DFT (r2SCAN) gives beta-NiZn [Pm-3m] (-2.4% uniaxial strain along [001]) (remark: without LO-TO splitting) a highest zone-center phonon of 251 cm⁻¹. DFT (PBE) predicts that GeSiO4 [P21] (on the lattice of SnSiO4) has a theoretical band gap of 3.91 eV. PET-OMAD-S (machine-learned potential) predicts that Li₄AsI [I4/mmm] has a bulk modulus of 24 GPa. CHGNet 0.3.0 (machine-learned potential) gives SnPb₂O₄ [P4₂/mbc] (+2.4% biaxial strain in the (100) plane) a volume of 18.7 Å³ per atom. GFN1-xTB (tight binding) gives SnSi₃Ge₄ [P3m1] (-1% biaxial strain in the (11-20) plane) a volume of 24.1 Å³ per atom. SevenNet-0 (machine-learned potential) predicts that B19 MoIr [Pmma] (+2% uniaxial strain along [010]) has an energy relative to the unstrained cell of 3.743 meV/atom and a uniaxial stress, positive in tension of 3.629 GPa. DFT (PBEsol) predicts that a 2D sheet of ZrHf₃Se₇Te (+2.4% biaxial strain in its plane) has a mean distance to the nearest neighbour of 2.684 Å, a height between the outermost atoms of 3.391 Å, a shortest distance from Hf to its first shell of neighbours of 2.655 Å and a longest distance from Hf to its first shell of neighbours of 2.900 Å. As measured, TaYO4 (P2/c) has a volume of 12.21 Å³/atom (diffraction). MACE-MPA-0 (machine-learned potential) gives TaYO₄ [Cmmm] a volume of 13.6 Å³ per atom. MS2 gives MoWS₃Se [P3m1] a theoretical band gap of 0.75 eV. Experiment gives InLiS2 (Pna21) a band gap of 3.56 eV (298 K). r2SCAN+D3(BJ) predicts that InLiS₂ [P3m1] has a theoretical band gap of 1.11 eV. PBE+U predicts that VInRbO₄ [Imm2] has a formation energy of -2.12 eV per atom. rev-vdW-DF2 gives CrSeTe [P3m1] (+0.75% shear strain between [0001] and [11-20]) a mean distance to the nearest neighbour of 2.544 Å, a shortest distance from Te to its first shell of neighbours of 2.716 Å and a longest distance from Te to its first shell of neighbours of 2.719 Å. Experimentally, unstrained AgCl (Fm-3m) has a band gap of 3.2 eV (indirect). DFT (PBEsol) predicts that rock-salt AgCl [Fm3̄m] (on the lattice of AgBr) has a theoretical band gap of 0.74 eV. MACE-MPA-0 (machine-learned potential) predicts that Cu₄PAs [P4mm] has a volume of 13.8 Å³ per atom. DFT (r2SCAN) gives Sr3ZrRhO7 [I4mm] a density of states within about 0.4 eV of the Fermi level of 0.278 states/eV per atom, a spin polarisation near the Fermi level of -66.22 % and a largest spin moment on one atom of 0.621 μB. PBE+rVV10L+U gives Pb2SnTiO6 [P4/mmm] an electron effective mass of 0.30 electron masses. HSEsol predicts that a 2D sheet of P₂Se₃ (+2% uniaxial strain in its plane, at right angles to a shortest lattice vector, other dimensions held) has a theoretical band gap of 2.67 eV. rev-vdW-DF2 predicts that α-WO₃ [P4/nmm] has a shear modulus (Hill average) of 97.27 GPa, a Young's modulus (Hill average) of 246.0 GPa, an elastic constant C11 of 345.0 GPa, an elastic constant C12 of 198.2 GPa and an elastic constant C13 of 93.86 GPa. DFT (LDA) gives In₄PAs₂Sb [Pmm2] (+2.4% biaxial strain in the (001) plane) a theoretical band gap of 0.00 eV. DFT (PBEsol) gives CsCl-type MgPd [Pm-3m] (+2% uniaxial strain along [001]) (remark: doubtful) an energy relative to the unstrained cell of -1.786 meV/atom. PW91 predicts that Ga₂BiScO₆ [R3] has a theoretical band gap of 2.71 eV. PET-OMAD-S (machine-learned potential) predicts that HfTiCN [Cm] (+1.5% uniaxial strain along [010]) has an energy relative to the unstrained cell of 2.932 meV/atom and a uniaxial stress, positive in tension of 5.781 GPa. PBE+U predicts that rhombohedral MnLaO₃ (spins ferromagnetic) has a magnetic moment of 0.80 μB per atom. As measured, FeVSb (F-43m) has a = 5.83 Å (half-Heusler). DFT (PBE) predicts that FeVSb [F4̄3m] has a lattice constant a of 5.795 Å, a density of 7.801 g/cm³ and a mean distance to the nearest neighbour of 2.509 Å.